Within vdW-DF-cx, Ru_Ga in α-AgGaO2 (1 in 7) is found to have a theoretical energy gap between occupied and unoccupied states of 0.000 eV.
SrLaPt2As2 in P-3m1 was studied in GGA-PBEsol, where its lowest ω_opt(Γ) (< 0 if imaginary) equals 39.37 cm⁻¹.
Within HSEsol+SOC, the (010) surface of CdGeN2 in Pna21 (3.4 Å film) is found to have a VBM depth below vacuum of 6.2 eV.
ZnWO4 in I41/a, tetragonal was studied in GGA-PBEsol, where its average volume per atom equals 11 Å^3/atom. Experiment gives ZnWO4 (P2/c) a volume of 11.07 Å³/atom (293 K, diffraction).
Within PBEsol+D3(BJ), neutral Al_As (site 1 of 3) in Ga2Al5P4As3 in R3m, rhombohedral (42-atom cell, from the pure elements) (remark: doubtful: it includes the strain energy of another functional's geometry) is found to have a ΔE_f of 3.4 eV.
Within PBEsol+DMFT, the (11-20) face of CoNi3 in R-3m, rhombohedral (3.7 Å film) is found to have a maximum long-time d-shell magnetic moment in the paramagnetic phase of 1.601 μB, a maximum instantaneous local moment of a d shell of 1.884 μB and a ratio of the quasiparticle effective mass to the band mass of 3.886.
The (100) face of Mo2CoNi in I4/mmm, tetragonal (5.5 Å film) was studied in LDA, where its net magnetic moment μ equals 0.1 μB per atom.
Within r²SCAN, the (010) face of Sc6GeSe2S3 in C2/m, monoclinic (5.6 Å film) is found to have an electronic density of states near the Fermi level (within about 0.2 eV) of 0.400 states/eV per atom.
The (001) face of orthorhombic Pt3Si (11.0 Å film) was studied in HSE06, where its work function Φ equals 5.0 eV.
Within GGA-PBEsol, VW2Si6 in I4/mmm, tetragonal is found to have a lowest ω_opt(Γ) (< 0 if imaginary) of 118.8 cm⁻¹.
Within HSE12, the (110) face of BaCd2 in Imma, orthorhombic (4.4 Å film) (remark: doubtful) is found to have a theoretical minimum direct band gap of 0.458 eV.
Na_Nb in NbAu2 in P6/mmm, hexagonal (1 in 9) was studied in r²SCAN (remark: doubtful), where its ΔE_sub equals 0.5 eV.
Cd_Sc in orthorhombic perovskite ScAlO3 (1 in 8) was studied in HSE06, where its theoretical largest E_g near the Fermi energy equals 5.885 eV, its theoretical energy gap between occupied and unoccupied states equals 0.276 eV, its total spin magnetic moment of the cell equals 1 μB and its largest atomic spin magnetic moment equals 0.315 μB.
Within GGA-PBEsol, Fe substituting for Mn (site 2 of 4) in Mn4PAs3 in Pm (1 in 16) is found to have an electronic density of states near the Fermi level (within about 0.4 eV) of 0.649 states/eV per atom, a spin polarisation in the vicinity of the Fermi level of -43.59 %, a total spin magnetic moment of the cell of 23.39 μB and a largest atomic spin magnetic moment of 1.661 μB.
Within r²SCAN, Zr_Hf (site 1 of 2) in Hf4MoC5 in R-3m, rhombohedral (1 in 16) (remark: doubtful: the cells may differ in a second way, such as a distortion that only some of them made, so their differences needn't come from the stated change) is found to have an electronic density of states near the Fermi level (within about 0.4 eV) of 0.205 states/eV per atom.
Within GW (G₀W₀@r2SCAN), Ge_N (site 2 of 2) in anti-bixbyite Mg3N2 (1 in 16) (remark: doubtful) is found to have a theoretical largest E_g near the Fermi energy of 1.078 eV. When undoped Mg3N2 (Ia-3) is measured, the band gap is 2.8 eV.
Within LAK, Cs3NbPo4 in I-43m, cubic is found to have a theoretical energy band gap of 1.2 eV.
Within r²SCAN, neutral V_P (next to 4 Ga) in ordered Ga3.5Al0.5N3P in P3m1, trigonal (48-atom cell, from the pure elements) is found to have a ΔE_f of -0.3 eV.
MgPt5Pd2 in I4/mmm, tetragonal was studied in BEEF-vdW, where its electronic density of states near the Fermi level (within about 0.2 eV) equals 1.028 states/eV per atom.
Within HSE06, the (10-10) face of IrGa2 in P-62m, hexagonal (18.4 Å film) is found to have a theoretical energy band gap of 0.0 eV.
Within GGA-PBEsol, the (110) surface of LaZrPd2 in P4/mmm (4.7 Å film) is found to have a work function Φ of 2.9 eV.
The (110) surface of InAlAsSb in Pmn21 (3.7 Å film) was studied in SCAN+rVV10, where its VBM depth below vacuum equals 5.4 eV.
Within rVV10, a two-dimensional structure of Lu2PbCl2 in R-3m, rhombohedral (1 layer) is found to have a theoretical energy band gap of 0.0 eV.
Within HSE06, Mg2ZnS2Se in Cmc21, orthorhombic is found to have a theoretical energy band gap of 3.9 eV.